Simulation summary

crystal  symmetry  system  method  remark  result  observed
Ba5In4S7Te4  Imm2  -  MACE-MPA-0+D3(BJ) (machine-learned potential)  -  cell volume per atom 31 Å3/atom  volume = 31.43 Å³/atom (293 K, diffraction)
ZrI4  P2/c  -  HSE06@PBE  -  calculated min. direct gap 2.961 eV  -
Cu2TaZr  P4mm  at 6 GPa  EAM (force field)  -  cell volume per atom 15 Å3/atom  -
P2S6TiV  -  two-dimensional (2D) nanosheet, +1.6% biaxial strain in its plane  DFT-LDA  -  average distance from each atom to its closest neighbor 2.136 Å; thickness t measured between outermost atomic centres 3.062 Å; shortest center-to-vertex distance in the V coordination polyhedron 2.419 Å; maximum first-shell V–neighbour separation r_max 2.419 Å  -
Cd2I3Sb3Si2  Cm  on the lattice of Cd2Si2As3I3  DFT-LDA  -  calculated band-gap energy 0.0 eV  -
Bi3SbSe6  -  two-dimensional (2D) nanosheet  rSCAN  doubtful  conduction band minimum below the vacuum level 4.9 eV  -
rock-salt CNb  -  -  SevenNet-0 (machine-learned potential)  -  cell volume per atom 11 Å3/atom  volume = 11.16 Å³/atom (diffraction)
ordered MoSe0.25Te1.75  P3m1  -1% uniaxial strain along [1-100]  GLLB-SC  -  hole effective mass (harmonic mean over directions) 1.755 m₀  -
LiTaZr  P63/mmc  -  PET-OMat-S (machine-learned potential)  -  cell volume per atom 18 Å3/atom  -
AlGaSe3  Pmn21  -  HSE06@PBE  -  calculated min. direct gap 1.491 eV  -
O4TaY  I-4m2  -  HSE06@PBE  -  calculated band-gap energy 4.3 eV  O4TaY (phase not stated): optical gap = 5.0 eV (luminescence excitation spectrum)
zinc-blende Si0.5Ge0.5  F-43m  -  GGA-PBE  -  cell volume per atom 22 Å3/atom  -
AgAl  P-6m2  +1.6% biaxial strain in the (0001) plane  PET-MAD-S 1.6 (machine-learned potential)  without LO-TO splitting  highest Γ-point phonon frequency 239 1/cm  -
Ag3Ni3Sn2  Pm  +3.6% biaxial strain in the (001) plane  r²SCAN  -  density of states within about 0.2 eV of the Fermi energy 0.408 states/eV per atom; elastic strain energy 15.52 meV/atom; ⟨σ∥⟩ (tension positive) 4.179 GPa  -
BGaP2  R3m  -2% biaxial strain in the (0001) plane  GGA-PBE  -  calculated min. direct gap 1.313 eV  -
Sc4GeAlC2  P-6m2  +3% uniaxial strain along [0001], other dimensions held  DFT-LDA  -  density of states within about 0.2 eV of the Fermi energy 0.492 states/eV per atom  -
BaS6SnTi2  P4/mmm  -  SCAN  doubtful  density of states within about 0.2 eV of the Fermi energy 0.181 states/eV per atom  -
Al4C2Ge  R3m  at 16 GPa  PET-OMat-S (machine-learned potential)  -  cell volume per atom 13 Å3/atom  -
La2ScAlO6  P-6m2  on the lattice of Y2ScAlO6  GGA-PBEsol  -  lowest zone-centre optic mode frequency (negative when imaginary) 84.81 1/cm  -
ordered Ge0.5Si0.5O2  Cmmm  +2% uniaxial strain along [100], other dimensions held  GGA-PBE  -  average distance from each atom to its closest neighbor 1.839 Å; shortest center-to-vertex distance in the O coordination polyhedron 1.806 Å; maximum first-shell O–neighbour separation r_max 1.960 Å  -
ReS4V  P-6m2  at 2 GPa  rev-vdW-DF2  -  cell volume per atom 16 Å3/atom  -
10H-SZn  -  +1.6% biaxial strain in the (10-10) plane  HSE06@PBE  -  calculated band-gap energy 3.2 eV  unstrained SZn (phase not stated): band gap = 3.54 eV (bulk)
BaO6PbTi2  Pmm2  -  GGA-PBE  -  cell volume per atom 14 Å3/atom  -
inverse spinel Fe3O4  -  -  GGA-PBEsol  -  magnetic moment 0.6 μB/atom  saturation moment per atom = 0.6 μB (0 K)